DFT results

| Compound | Space group | Method | Birefringence Δn calculated with HSE06 | HSE06 refractive index | experiment |
|---|---|---|---|---|---|
| α-tin monosulfide | Pnma | HSE06, on the structure from r2SCAN+rVV10, of the electrons alone, at long wavelengths | 0.259 | 3.448 | SnS (Pnma): refractive index = 3.6 (single crystal, doped, infrared reflectivity) |